NiTi martensite, -1% uniaxial deformation along [100] by HISS → volume 13 Å³/atom [experiment: unstrained NiTi (P21/m): volume 13.68 Å³/atom (diffraction)]
Ga1 O4 Sc1 Zn1 in #160, (0001) plane strained biaxially by -0.75% by LDA → volume 11 Å³/atom